compound, space group, system, method, volume per atom [Å3/atom], experimental value
chalcopyrite AgInSe2, -, pressurized to 6 GPa, PBEsol, 25.0, AgInSe2 (I-42d) at ambient pressure: volume 27.00 Å³/atom (diffraction)
Cd, P6/mmm, -, PBE+D3, 22.3, Cd (P63/mmc): volume 21.59 Å³/atom (diffraction)